With r²SCAN, we obtain for a neutral nitrogen interstitial defect in cubic CuAu7 in #225 (32-atom simulation cell, Au-rich chemical potentials) a formation enthalpy of 3.14 eV. With GGA-PBE, we obtain for a neutral C vacancy (site 3 of 4) in Ta7NbC8 in C2/m (32-atom cell) a density of states within about 0.4 eV of the Fermi energy of 0.344 states/eV per atom. With HSE, we obtain for CdTiO3 in R32 a calculated electronic band gap of 3.42 eV. When CdTiO3 (Pnma) is measured, the band gap is 2.8 eV (powder, diffuse reflectance). With PET-OMat-S (machine-learned potential), we obtain for tetragonal TaP in #109 a bulk elastic modulus of 206 GPa. Experimentally, TaP (I41md) has a bulk modulus of 225 GPa (synchrotron XRD in a diamond anvil cell). Calculations on tetragonal GeSc2Te4 in #119 with GGA-PBE yield a mean atomic volume of 29.2 Å^3/atom. With r²SCAN, we obtain for the (100) surface plane of tetragonal Cs2TiBrICl4 in #107 (7.4 Å thin film) a calculated electronic band gap of 1.86 eV. With r²SCAN, we obtain for orthorhombic TiNbGe2 in #38 a density of states within about 0.4 eV of the Fermi energy of 0.506 states/eV per atom. Calculations on the (010) surface plane of monoclinic TiMoAl6 in #12 (5.7 Å thin film) with rev-vdW-DF2 yield a calculated electronic band gap of 0.00 eV.